Q: What does HSE06 hybrid DFT give for cubic perovskite KOsO3?
A: The calculated least direct gap is 2.19 eV.

Q: What does PET-MAD, by classical dynamics at 300 K give for Hf2Co3Si [P63/mmc] (temperature: 1600)?
A: The linear thermal expansion at 300 K in dynamics under a universal potential is 9.1 10⁻⁶/K.

Q: What does DFT (PBE) give for μ-phase Ta7Fe6?
A: The largest atomic moment is 1.44 μB, the magnetisation is 0.00 T, the size of the spin polarisation at Fermi level is 0.0 % and the lead of parallel spins over the best other order is -4 meV per magnetic atom.

Q: What does r²SCAN+rVV10 give for α-MoCl3?
A: The density is 3.63 g/cm³ and the cohesive energy is 3.75 eV/atom.
Measurements on MoCl3 (C2/m) find a density of 3.74 g/cm³ (α).

Task: estimate the HSE06 hybrid DFT result for AlHTe [Pmn21].
Answer: volume 24.9 Å³ per atom

Q: What does an optimally tuned hybrid give for NaLi(BF4)2 [C2/m, no. 12]?
A: The calculated band gap is 14.97 eV.

Q: What does HSEsol give for sulvanite Cu3NbS4 [P-43m]?
A: The volume is 20.5 Å³ per atom.
In experiments on Cu3NbS4 (P-43m), the volume is 20.80 Å³/atom (294 K, diffraction).

Task: estimate the r²SCAN+rVV10 result for TiVO4 (titanium vanadium oxide) [Cmc2_1, no. 36].
Answer: formation energy -2.98 eV per atom